formula & space group & case & method & remark & result & lab value \\
\hline
V5NiSi2 & P-4m2 & - & r²SCAN & - & density of states within about 0.2 eV of the Fermi level 1.032 states/eV per atom & - \\
In2W3O12 & Pbcn & +3% biaxial strain in the (001) plane & PET-OMAD-S (machine-learned potential) & - & volume 19.6 Å³/atom & unstrained In2W3O12 (Pbcn): volume = 18.38 Å³/atom (diffraction) \\
AgAuCdSiSe$_{4}$ & I$\bar{4}$ & - & r²SCAN & without LO-TO splitting & highest zone-center phonon 397 cm-1 & - \\
GaAlPSb & P3m1 & [0001]–[11$\bar{2}$0] shear strain: +2.25% & LDA & - & computed band gap 0.00 eV & - \\
SrGe$_{3}$Te$_{4}$ & Pm & at the lattice parameters of BaGe$_{3}$Te$_{4}$ & SCAN0 & - & onset of strong absorption (10 per μm) 2.090 eV; reflectance at 589 nm 38.41 %; refractive index at 589 nm 4.198; extinction coefficient at 589 nm 0.495; refractive index at 193 nm 1.449; extinction coefficient at 193 nm 2.333 & - \\
B$_{5}$AlP$_{5}$As & P3m1 & uniaxially strained by +3% along [11$\bar{2}$0] & PBEsol & - & density of states within about 0.4 eV of the Fermi level 0.081 states/eV per atom; energy relative to the unstrained cell 8.062 meV/atom; uniaxial stress, positive in tension 7.028 GPa & - \\
cubic Laves phase YCo2 & Fd-3m & -1.6% biaxial strain in the (111) plane & MACE-MPA-0 (machine-learned potential) & - & energy relative to the unstrained cell 3.845 meV/atom; mean in-plane stress, positive in tension -2.550 GPa & - \\
CdHgSSe & I$\bar{4}$m2 & - & Stillinger-Weber (force field) & - & shear modulus (Hill average) 28.12 GPa; Young's modulus (Hill average) 72.66 GPa; highest zone-centre vibration of the computed cell 358.6 cm⁻¹; energy relative to the Pmm2 order 0.221 meV/atom; Poisson's ratio (Hill average) 0.292; longitudinal speed of sound in a polycrystal 3.790 km/s & - \\
NbMo2Se4Te2 & P-6m2 & -0.8% uniaxial strain along [11-20] & TM & - & magnetic moment 0.08 μB/atom & - \\
copper aluminum indium sulfide (Cu$_{4}$AlInS$_{6}$) & Cm & uniaxially strained by -1% along [001] & CHGNet 0.3.0 (machine-learned potential) & - & energy relative to the unstrained cell 0.291 meV/atom; uniaxial stress, positive in tension -0.442 GPa & - \\
Fe-Co-Ga compound FeCo$_{2}$Ga & P4/mmm & - & SevenNet-0 (machine-learned potential) & - & bulk modulus 145 GPa & - \\
CdB$_{2}$O$_{4}$ (cadmium metaborate) & Cccm & - & MACE-MPA-0 (machine-learned potential) & - & lowest optical phonon at the zone centre (negative if imaginary) 47.74 cm⁻¹ & - \\
HfGe & P63/mmc & - & optB88-vdW & - & density of states within about 0.2 eV of the Fermi level 0.349 states/eV per atom; mean Fermi velocity 4.907 10⁵ m/s & - \\
K$_{4}$CdCl$_{6}$ (potassium hexachlorocadmate) & R$\bar{3}$c & (0001) biaxial strain, ε = -1.5% & HSE06 & - & computed smallest direct gap 5.568 eV; energy relative to the unstrained cell 1.735 meV/atom; mean in-plane stress, positive in tension -0.527 GPa & - \\
Pd3Cu2In2 & R-3m & +0.5% biaxial strain in the (0001) plane & HSEsol & - & computed band gap 0.00 eV & - \\
GeO$_{2}$ (germania) & P2$_{1}$/c & at the lattice parameters of TiO$_{2}$ & DD-RSH-CAM & - & computed smallest direct gap 4.476 eV & unstrained GeO2 (rutile, P42/mnm): band gap = 4.68 eV (10 K, optical absorption) \\
Pt-Sn compound PtSn$_{4}$ & P3$_{1}$21 & - & PBEsol & - & computed band gap 0.00 eV & PtSn4 (orthorhombic PtSn4 type, Ccce): band gap = 0 eV (metallic, no gap) \\
VMnCo4Ga2 & R3m & R3m order with 75% unlike pairs & PBEsol & - & magnetic moment 0.75 μB/atom & - \\
HfWO4 & I-4m2 & - & PBEsol & - & formation energy -2.55 eV/atom & - \\
Cr-Ag compound CrAg$_{3}$ & I4/mmm & - & HSE06 & - & computed band gap 0.00 eV & - \\
LaLuP2 & R-3m & - & MACE-MPA-0 (machine-learned potential) & without LO-TO splitting & highest zone-center phonon 295 cm-1 & - \\
α-CF4 & C2/c & at 2 GPa & PET-OMAD-S+D3(BJ) (machine-learned potential) & - & volume 11.3 Å³/atom & CF4 (C2/c) at ambient pressure: volume = 13.32 Å³/atom (diffraction) \\
monoclinic Ba$_{2}$BiTaO$_{6}$ & - & - & PBEsol & - & energy relative to the Pmm2 structure -128.8 meV/atom & - \\
Rb$_{5}$CuO$_{2}$Te & P4/mmm & - & r²SCAN & - & bulk modulus 22 GPa & - \\
Mg$_{2}$Zn$_{4}$SeTe$_{5}$ & P3m1 & - & PBEsol & - & electron effective mass 0.13 m_e & - \\
Cu$_{2}$As$_{2}$SeS & Pc & - & LDA & - & computed band gap 0.00 eV & - \\
rubidium lanthanum oxide (RbLaO$_{2}$) & R$\bar{3}$m & - & PBEsol & - & volume 19.3 Å³/atom & volume = 19.82 Å³/atom (diffraction) \\
ZnCrO2 & Cmmm & - & EV93 & - & magnetic moment 0.00 μB/atom & - \\
barium lead arsenide (BaPbAs) & P2$_{1}$/m & - & TM & doubtful: it includes the strain energy of another functional's geometry & formation energy -0.63 eV/atom & - \\
zirconium titanium palladium silicide (ZrTiPd$_{2}$Si$_{2}$) & R3m & - & r²SCAN & - & formation energy -0.76 eV/atom & - \\
Co-Pd compound CoPd$_{7}$ & I4/mmm & - & LDA & - & magnetic moment 0.48 μB/atom & - \\
YC (yttrium monocarbide) & P6$_{3}$/mmc & - & r²SCAN & - & density of states within about 0.2 eV of the Fermi level 1.007 states/eV per atom; mean Fermi velocity 3.024 10⁵ m/s; energy relative to the Cmcm structure 248.1 meV/atom & - \\